First-principles data

| crystal | space group | system | theory | remark | result | expt. |
|---|---|---|---|---|---|---|
| Fe4PtPd | F-43m | +1% uniaxial strain along [001] | r2SCAN+rVV10 | - | D(E) averaged from about 0.2 eV below to about 0.2 eV above E_F 0.481 states/eV per atom; spin polarization around the Fermi energy -53.20 %; largest local spin magnetic moment μ_spin 2.848 μ_B; strain energy per atom 0.648 meV per atom; uniaxial stress (tension positive) 1.642 GPa | - |
| MgScNO | Pbcm | - | LAK | - | calculated minimum vertical band gap 2.176 eV | - |
| tetragonal FeB | I4_1/amd | at a pressure of 10 GPa | PET-OMat-S (machine-learned potential) | - | average volume per atom 7.7 A^3/atom | FeB (Pnma) at ambient pressure: volume 8.23 Å³/atom (300 K, diffraction) |
| tetragonal Lu5CSe4 | I4/m | - | r2SCAN+SOC | - | formation energy per atom -1.65 eV atom⁻¹ | - |
| rhombohedral KBe2BO3Cl2 | R32 | - | SevenNet-l3i5 (machine-learned potential) | - | lowest Γ-point phonon frequency excluding acoustic modes (imaginary reported as negative) 73.09 1/cm | - |
| triclinic C4H5NO4S | P-1 | under biaxial strain of -1% in the (100) plane | rVV10 | - | harmonic mean of the directional hole effective masses 4.454 m_0; strain energy per atom 0.073 meV per atom; mean in-plane normal stress in the tension-positive convention -0.131 GPa | - |
| Ba2LaTaO6 | R-3 | -1.5% biaxial strain in the (11-20) plane | r2SCANh | doubtful: the cells may differ in a second way, such as a distortion that only some of them made, so their differences needn't come from the stated change | calculated VBM–CBM gap 4.96 eV | - |
| Hf2AuAl | I4/mmm | - | RPA@r2SCAN | - | formation energy per atom -0.36 eV atom⁻¹ | - |
| S2As2O9 | P21/c | at 0.5 GPa | r2SCAN+D3(BJ)+SOC | doubtful | m_e* 1.60 m_0 | - |
| tetragonal AgYTe2 | I-42d | - | PBEsol | - | compression modulus 41 GPa | - |
| trigonal CsMnFeO6 | P-31c | - | r2SCAN | not the ground state | net magnetization 0.44 Bohr magnetons per atom | - |
| rhombohedral SrIn2CdCl6 | R3 | - | HSE12 | - | calculated VBM–CBM gap 4.60 eV | - |